Compound  Symmetry  System  Method  Remark  Result  experimental value
ordered Sn0.2Si0.8C  P3m1  -  PBE0@PBE  -  calculated E_g^dir 4.033 eV  -
WCrTe4  P-6m2  +1.2% equibiaxial strain in (0001)  rev-vdW-DF2  -  a-axis length 3.623 Å; length of lattice vector c 13.60 Å; ρ 8.014 g/cc; mean nearest-neighbour distance 2.720 Å; d_min(W–first shell) 2.752 Å; maximum first-shell W–neighbour separation r_max 2.752 Å  -
B3 HfN  -  -  r²SCAN+rVV10  -  average DOS within approximately ±0.2 eV of the Fermi level 0.302 states/eV per atom; mean magnitude of the group velocity on the Fermi surface 7.814 10⁵ m/s  -
CaSrTi2O6  P4mm  -  r²SCAN  -  calculated E_g^dir 2.909 eV  -
CaZn2  P6/mmm  -2% biaxial strain in the (0001) plane  r²SCAN  doubtful  E(ε) − E(0) 3.821 meV/atom  -
HfNbSiGe  Pmmm  -  rSCAN  -  average DOS within approximately ±0.2 eV of the Fermi level 0.467 states/eV per atom  -
CsAgF2  R-3m  -  revPBE  -  conduction-band effective mass 0.49 m_e  -
Sn6SiO8  P6_3mc  -  GGA-PBEsol  -  calculated band gap 1.6 eV  -
Ti4CAs  I-4m2  -  SevenNet-l3i5 (machine-learned potential)  -  V/N 16 Å³/atom  -
SiO2  I4_1/amd  -  GGA-PBEsol  -  energy difference ΔE with respect to the Fddd phase 123.0 meV/atom  -
MgO  Fm-3m  +3% uniaxial strain along [111], other dimensions held  GGA-PBEsol  without LO-TO splitting  highest Γ-point phonon frequency 366 cm⁻¹  unstrained MgO (rocksalt, Fm-3m): highest zone-centre phonon 396 cm⁻¹ (single crystal, 300 K, infrared spectroscopic ellipsometry)
TiWCu2  P4mm  -  SevenNet-0 (machine-learned potential)  doubtful: it relaxed to a cell whose proportions differ from the given one's by over 8%  V/N 14 Å³/atom  -
NaCl-type InTe  -  -  GGA-PBE  without LO-TO splitting  highest Γ-point phonon frequency 77 cm⁻¹  -
ordered MoS1.75Se0.25  P3m1  -  r²SCAN  -  calculated E_g^dir 1.363 eV  -
ordered In0.75Ga0.25P  Cm  +1% axial strain in the [001] direction  r²SCAN  -  E(ε) − E(0) 0.736 meV/atom; axial stress under uniaxial loading (tensile positive) 1.020 GPa  -
ordered CdS0.5Te0.5  P-4m2  -  Stillinger-Weber (force field)  -  shear modulus (VRH average) 26.37 GPa; isotropic Young's modulus in the Voigt–Reuss–Hill (VRH) scheme 67.05 GPa; C11 79.16 GPa; C12 27.32 GPa; C13 36.77 GPa; C33 81.43 GPa  -
half-Heusler TiPtGe  F-43m  -  GGA-PBEsol  -  static dielectric constant κ 24  -
MgCdGeSiO6  R3  -1.5% biaxial strain in the (0001) plane  mBJ  -  conduction-band effective mass 0.40 m_e  -
ordered Sb2Se0.75Te0.25  P3m1  -  GGA-PBE  doubtful  average DOS within approximately ±0.4 eV of the Fermi level 0.463 states/eV per atom  -
h-BN  P6_3/mmc  +1.6% [11-20] uniaxial strain, lateral dimensions fixed  rev-vdW-DF2  doubtful  m_h* (harmonic average over directions) 0.965 m_e  -
zinc-blende SiC  -  -  GW (G0W0 from PBE)  -  calculated band gap 2.2 eV  band gap 2.3 eV (3C, indirect)
Ti2CoCu  P4/mmm  -  SevenNet-0 (machine-learned potential)  -  C11 124.1 GPa; C12 132.6 GPa; C13 115.4 GPa; C33 136.6 GPa; C44 39.51 GPa  -
beta-WB  Cmcm  -1.5% axial strain in the [001] direction  MACE-MPA-0 (machine-learned potential)  -  E(ε) − E(0) 3.515 meV/atom; axial stress under uniaxial loading (tensile positive) -7.237 GPa  -
CoAl  P2_13  -0.5% axial strain in the [001] direction  GGA-PBEsol  -  ρ 6.094 g/cc; mean nearest-neighbour distance 2.359 Å; d_min(Al–first shell) 2.359 Å; maximum first-shell Al–neighbour separation r_max 2.814 Å; mean transverse strain ε_trans 0.133 %  unstrained CoAl (Pm-3m): density 6.1 g/cm³